compound  space group  observed  theory  result
chalcopyrite LiGaTe2  I-42d  a = 6.338, c = 11.701 Å (chalcopyrite, 300 K, powder XRD)  AM05  lattice constant a 6.365 Å; lattice constant c 11.825 Å
alpha-Bi2Mo3O12  -  -  PBE0  lattice constant a 7.728 Å; lattice constant b 11.589 Å; lattice constant c 12.059 Å; cell angle β 113.94 degrees